compound; space group; system; theory; result; experiment
Li2CoFe3O6; No. 12; -; r2SCAN+U; formation energy -1.73 eV per atom; -
NaPb2PdF11; No. 8; -; r2SCAN; net magnetic moment 0.00 μB per atom; -
CaPt(CN)2; C2/m; -; r2SCAN; calculated band gap 0.77 eV; -
Cs2Hg6S7; No. 102; -; HSE06; calculated band gap 1.21 eV; band gap 1.61 eV
Zr6Ni7Be16; No. 225; -; r2SCAN; calculated band gap 0.00 eV; -
lithium aluminate; No. 186; -; r2SCAN; "density 3.38 g/cm³; cohesive energy 5.64 eV/atom"; LiAlO2 (γ, P41212): density 2.55 g/cm³
NaSrAu2Sb2; P3m1; no spin; r2SCAN+rVV10; volume 25.3 Å³ per atom; -
YMnO4; No. 141; -; PBE; net magnetic moment 0.00 μB per atom; -
ThFe4P2; P42/mnm; -; r2SCAN; net magnetic moment 1.39 μB per atom; -
K2Ge4O7; No. 147; -; r2SCAN; formation energy -1.67 eV per atom; -
CdMn2O3; No. 71; -; r2SCAN+U; net magnetic moment 0.00 μB per atom; -
NaNb2O4; No. 187; -; r2SCAN; "largest atomic moment 0.09 μB; magnetisation 0.04 T; size of the spin polarisation at Fermi level 31 %; lead of parallel spins over the best other order 18 meV per magnetic atom"; -
La4Te3I2; No. 164; -; vdW-DF3-opt2; net magnetic moment 0.00 μB per atom; -
tellurium dioxide; No. 152; -; r2SCAN; volume 15.8 Å³ per atom; TeO2 (P41212): volume 14.70 Å³/atom (diffraction)
C2N2S; No. 64; -; r2SCAN+D4; "density 1.42 g/cm³; energy above competing phases 670 meV/atom"; -
CsGaTeSe; No. 71; -; HSE06; calculated band gap 2.05 eV; -
B2 NiGa; No. 221; -; r2SCAN; volume 11.9 Å³ per atom; volume 12.09 Å³/atom (diffraction)
Au4Al; No. 216; -; r2SCAN; formation energy -0.13 eV per atom; -
Li2NiMn3O8; No. 166; -; r2SCAN+rVV10; net magnetic moment 0.50 μB per atom; LiNi0.5Mn1.5O4 (alloy, spinel): saturation moment per atom 0.469 μB (4.2 K)
Rb2Hg2MnS4; No. 15; -; r2SCAN; "largest atomic moment 4.04 μB; magnetisation 0.00 T; lead of parallel spins over the best other order -214 meV per magnetic atom"; -
NaMgI3; No. 148; start: r²SCAN; GW (G0W0 from r2SCAN); calculated band gap 5.58 eV; -
gallium monoxide; No. 194; -; r2SCAN+rVV10; "density 5.62 g/cm³; energy above competing phases 143 meV/atom; cohesive energy 4.59 eV/atom"; -
CsPS3; No. 20; -; r2SCAN+rVV10; "density 3.03 g/cm³; energy above competing phases 19 meV/atom; cohesive energy 3.54 eV/atom"; -
Y5Si3; No. 193; -; PBE; volume 24.7 Å³ per atom; -